Within LAK, Ga3BN2P2 (No. 115) is found to have a calculated Eg^dir of 0.795 eV. Within HSE06, HgCd5Se4Te2 (No. 156) (+4.5% uniaxial deformation along [11-20], cell otherwise fixed) is found to have a calculated Eg^dir of 0.452 eV, an energy relative to the unstrained structure of 12.47 meV atom⁻¹ and an axial stress under uniaxial loading (tensile positive) of 2.766 GPa. InHg2CuSe4 (No. 82) (biaxially strained by +1% in the (001) plane) was studied in HSE06, where its calculated Eg^dir equals 0.242 eV, its energy relative to the unstrained structure equals 1.092 meV atom⁻¹ and its avg. in-plane stress (+ = tension) equals 0.623 GPa. Within HISS+SOC, WO3 (tungsten(VI) oxide) (No. 57) (-1.5% [100] uniaxial strain) is found to have a calculated Eg^dir of 3.264 eV. In the lab, unstrained WO3 (P21/c) shows a smallest direct gap of 3.5 eV (direct optical gap, photoelectrochemical). SnSc2S4 (No. 166) (with the lattice vectors of Sc2GeS4) was studied in M08-SO (remark: doubtful: the k-points may have missed a band edge, or a crossing of bands), where its calculated Eg^dir equals 2.148 eV. Within r2SCAN+D3(BJ)-ATM, MgO (magnesia) (No. 156) (with the lattice vectors of ZnO) is found to have a calculated Eg^dir of 4.423 eV. Experimentally, unstrained MgO (rock salt, Fm-3m) has a band gap of 7.7 eV. Within HSE06, ordered PbS0.4Se0.6 (No. 139) (+3% biaxial strain parallel to (001), zero out-of-plane strain) is found to have a calculated Eg^dir of 0.966 eV, an energy relative to the unstrained structure of 20.34 meV atom⁻¹ and an avg. in-plane stress (+ = tension) of 3.514 GPa. MgScIrPb (F-43m) was studied in HSE06, where its calculated Eg^dir equals 0.668 eV. Within r²SCAN, PbLiN (No. 186) is found to have a calculated Eg^dir of 1.416 eV. Sc2CS (No. 160) (biaxially strained by +1% in the (0001) plane) was studied in r2SCANh, where its calculated Eg^dir equals 1.491 eV. Within HSE06, Cu2CdSiS4 (I-42m) is found to have a calculated Eg^dir of 2.244 eV. Experimentally, Cu2CdSiS4 (Pmn21) has an optical gap of 2.52 eV (at an unstated temperature, by diffuse reflectance spectroscopy). Al6Si5 (No. 167) was studied in r2SCANh, where its calculated Eg^dir equals 1.481 eV. MgV2O6 (magnesium metavanadate) (No. 12) (-3.6% [100] uniaxial strain) was studied in PBE0-1/3 (remark: doubtful: a label or description may not fit the structure that was computed), where its calculated Eg^dir equals 5.887 eV. Within DSH, KO (potassium peroxide) (No. 194) is found to have a calculated Eg^dir of 7.197 eV. Within HSE06, Ga4SnAs2Se (I-42m) is found to have a calculated Eg^dir of 0.822 eV and a hole effective mass (harmonic mean over directions) of 0.167 m_e. AlHg2KS4 (No. 23) (at 0.5 gigapascals) was studied in RS-DDH, where its calculated Eg^dir equals 3.272 eV.